Calculations on CaCuTe2 (space group P4/mmm) with PBEsol yield an enthalpy of formation of -0.54 eV per atom.
Calculations on tetragonal RhCo6Pt (space group P4/mmm) with PBEsol yield a net magnetization of 1.43 μB per atom.
With r²SCAN, we obtain for monoclinic La2Hf2O7 (space group C2/m) an atomic volume of 17.9 Å³ per atom.
With r²SCAN, we obtain for tetragonal Co3Sn2Pd2Ni (space group P-4m2) a density of electronic states g(E) within roughly 0.2 eV on either side of the Fermi level of 0.526 states/eV per atom, a degree of spin polarisation around E_F of -26.97 % and a highest spin magnetic moment among all atomic sites of 1.811 μB.
With MACE-MPA-0 (machine-learned potential), we obtain for rhombohedral MgCu3S2Se2 (space group R3m) a K_0 of 61 GPa.
With HSE06, we obtain for β-Mg2V2O7 (+3% equibiaxial strain in (001)) an a of 5.068 Å, a lattice parameter b of 5.590 Å, a lattice parameter c of 10.44 Å, a density of 3.162 g/cc, a mean nearest-neighbour distance of 1.752 Å and a shortest O–neighbor distance in the first coordination shell of 1.623 Å. As measured, Mg2V2O7 (triclinic, P-1) has a = 4.93, b = 5.42, c = 10.679 Å (powder XRD, on the paper's own axes). As measured, unstrained Mg2V2O7 (triclinic, P-1) has a density of 3.1 g/cm³ (observed density).
With PBEsol, we obtain for cubic PuNi3 (space group Pm-3m) a Poisson's ratio (Voigt–Reuss–Hill average) of 0.369, a polycrystalline longitudinal elastic wave velocity v_l of 4.169 km/s, a transverse elastic wave velocity in the polycrystal of 1.900 km/s and a Debye temperature from elastic constants of 267.8 K.
Calculations on orthorhombic V3GaC (space group Cmcm) (P = 3 GPa) with r²SCAN yield an a of 2.964 Å, a lattice parameter b of 10.10 Å, a lattice parameter c of 7.912 Å, a density of 6.581 g/cc, a mean nearest-neighbour distance of 2.115 Å and a shortest C–neighbor distance in the first coordination shell of 2.003 Å.
With r2SCAN+D3(BJ), we obtain for rhombohedral TaS2 (space group R-3m) an atomic volume of 19.5 Å³ per atom. When TaS2 (Fmm2) is measured, the volume is 35.06 Å³/atom (diffraction).
With HSE06, we obtain for tetragonal WPt4 (space group I4/m) a calculated band-gap energy of 0.00 eV.
Calculations on orthorhombic NbCo6Ti5 (space group Cmmm) with PBEsol yield a polycrystalline longitudinal elastic wave velocity v_l of 5.764 km/s, a transverse elastic wave velocity in the polycrystal of 2.515 km/s and a Debye temperature from elastic constants of 360.2 K.
With r²SCAN, we obtain for orthorhombic Ti2SiGeO8 (space group Pmma) (lattice fixed to that of Sn2SiGeO8) a hole effective mass (harmonic mean over directions) of 1.736 m_0.